Calculations on tetragonal AlCuCr in #129 with r²SCAN yield a calculated Eg of 0.00 eV.
Calculations on Ca2Mo3As3 in P-6m2 with r²SCAN yield a calculated Eg of 0.00 eV.
Calculations on tetragonal MnThPN in #129 with HSE06 yield a calculated Eg of 1.52 eV.
Calculations on monoclinic Fe2Ag3Br8 in #12 with HSE06 yield a calculated Eg of 0.80 eV.
Calculations on LiZnF3 in R3c with HSE06 yield a calculated Eg of 7.03 eV.
With r²SCAN+rVV10, we obtain for Sr6IrN in C2/m a calculated Eg of 0.00 eV.
Calculations on tetragonal InRbH4 in #88 with HSE06 yield a calculated Eg of 5.14 eV.
Calculations on Mn2TiSe3 in Pm with HSE06 yield a calculated Eg of 0.33 eV.
With HSE06, we obtain for rhombohedral CoSr3NaO6 in #167 a calculated Eg of 2.15 eV.
Calculations on monoclinic Y6SbAs2P3 in #12 with HSE06 yield a calculated Eg of 0.00 eV.
Calculations on monoclinic MgGeI4 in #12 with HSE06 yield a calculated Eg of 2.95 eV.
Calculations on monoclinic FeYbCaN2 in #12 with HSE06 yield a calculated Eg of 0.48 eV.
With r²SCAN, we obtain for Na3DyEr2S6 in C2/m (remark: 4f levels left out) a calculated Eg of 2.69 eV.
With HSE06, we obtain for Cu2Mg11O13 in C2/m a calculated Eg of 3.62 eV.
Calculations on orthorhombic CuGdBaSe3 in #63 with HSE06 yield a calculated Eg of 1.79 eV. When it is measured, the optical gap is 1.96 eV (at an unstated temperature, by diffuse reflectance).
Calculations on trigonal WSnZnO6 in #163 with HSE06 yield a calculated Eg of 3.88 eV.
Calculations on orthorhombic C18H10N2SSe in #31 with HSE06 yield a calculated Eg of 2.90 eV.
Calculations on monoclinic PaYK2Se4 in #10 with HSE06 yield a calculated Eg of 0.00 eV.
With HSE06, we obtain for CaAgBi in P63mc a calculated Eg of 0.13 eV.
Calculations on hexagonal Ag2Pt3Sr in #191 with r²SCAN yield a calculated Eg of 0.00 eV.
Calculations on tetragonal Cr4BaSb2O12 in #87 with HSE06 yield a calculated Eg of 4.67 eV.
Calculations on tetragonal Mo2BiAgO8 in #119 with r²SCAN yield a calculated Eg of 2.25 eV.
With r²SCAN, we obtain for orthorhombic Co5Hf6 in #71 a calculated Eg of 0.00 eV.
Calculations on orthorhombic Zn6Sr in #62 with r²SCAN yield a calculated Eg of 0.00 eV.
Calculations on monoclinic Co2Sr2O5 in #8 with HSE06 yield a calculated Eg of 3.42 eV.
With HSE06, we obtain for triclinic Cu2C4N2H4SI2 in #2 a calculated Eg of 1.98 eV.
With r²SCAN, we obtain for CsRb2F3 in Immm a calculated Eg of 6.12 eV.
With r²SCAN, we obtain for tetragonal LiNaSeO4 in #82 a calculated Eg of 4.89 eV.
With HSE06, we obtain for triclinic ZnSrF6 in #2 a calculated Eg of 2.21 eV.
With HSE06, we obtain for LaTe3 in Cmcm a calculated Eg of 0.00 eV. As measured, it has a band gap of 0 eV (a metal, no gap).
Calculations on tetragonal VIn2F4 in #139 with HSE06 yield a calculated Eg of 1.44 eV.
With HSE06, we obtain for ThTi2O6 in C2/c a calculated Eg of 4.91 eV.